When TiPtTe4 (P-3m1) is calculated with r2SCAN+D3(BJ), the cell volume per atom is 26 Å³ per atom.

When Ba2BiCl (R-3m) is calculated with PET-OMAD-S (machine-learned potential), the cell volume per atom is 39 Å³ per atom.

When Mo2W2PdPt7 (Pmm2) (+0.75% biaxial strain in the (001) plane) is calculated with EAM (force field), the cell volume per atom is 16 Å³ per atom.

We ran DFT-HSE06 on BaFeNiP2 (F222) (remark: doubtful: the cell isn't fully relaxed) and found that its cell volume per atom is 19 Å³ per atom.

When V2Si2O7 (Fd-3m) is calculated with DFT-r2SCAN, the cell volume per atom is 9 Å³ per atom.

We ran BEEF-vdW on 1T-SiTe2 (P-3m1) and found that its cell volume per atom is 29 Å³ per atom.

When elemental sulfur (P42/mnm) is calculated with r2SCAN+D3(BJ) (remark: doubtful: the k-mesh, or the interpolation on it, may be too coarse), the cell volume per atom is 23 Å³ per atom. When S (Fddd) is measured, the volume is 25.32 Å³/atom (diffraction).

We ran r2SCAN+rVV10 on C7H10N2O2 (P-1) (under 6 GPa) and found that its cell volume per atom is 7 Å³ per atom. In experiments on C7H10N2O2 (P-1) at ambient pressure, the volume is 9.08 Å³/atom (diffraction).

We ran HISS on MgVO3 (R-3) (ferromagnetic configuration) and found that its cell volume per atom is 10 Å³ per atom. As measured, MgVO3 (Cmmm) has a volume of 13.88 Å³/atom (diffraction).

We ran DFT-r2SCAN on In3Y4BN8 (P3m1) (at 5 GPa) and found that its cell volume per atom is 15 Å³ per atom.

When helium (Im-3m) is calculated with PET-OMat-S+D3(BJ) (machine-learned potential), the cell volume per atom is 11 Å³ per atom.

We ran rev-vdW-DF2 on CuBi (Pmma) (ε_biax = +2% in the (001) plane) and found that its cell volume per atom is 22 Å³ per atom.

We ran DFT-r2SCAN on Au3Cu2 (P-3m1) (ε_[11-20] = +2.4%, uniaxial) and found that its cell volume per atom is 16 Å³ per atom.

When NaPbLaBr6 (P3) is calculated with DFT-HSE06, the cell volume per atom is 29 Å³ per atom.

We ran DFT-PBEsol on Si (Ia-3) and found that its cell volume per atom is 18 Å³ per atom. Experimentally, Si (Ia-3) has a volume of 18.26 Å³/atom (diffraction).

When C34H28N4 (C2/m) (under 6 GPa) is calculated with MACE-MPA-0+D3(BJ) (machine-learned potential), the cell volume per atom is 8 Å³ per atom. In experiments on C34H28N4 (C2/m) at ambient pressure, the volume is 10.25 Å³/atom (296 K, diffraction).